Calculated properties

| compound | space group | system | method | result | experiment |
|---|---|---|---|---|---|
| rock-salt MgS | Fm-3m | - | revTPSS | atomic volume 17.7 Å³/atom | volume = 17.61 Å³/atom (diffraction) |
| half-Heusler titanium cobalt antimonide | - | under biaxial strain of +2.4% in the (001) plane | GGA-PBEsol | strain-induced change in total energy 17.29 meV/atom; direction-averaged in-plane stress σip (positive for tension) 6.978 GPa | - |
| SiC (silicon carbide) | P3m1 | - | GGA-PBEsol | incompressibility 206 GPa | SiC (3C zinc blende, F-43m): bulk modulus = 237 GPa (powder XRD in diamond anvil cell) |
| ZrRuNb2N4 | P-6m2 | - | r²SCAN | formation enthalpy -0.81 eV/atom | - |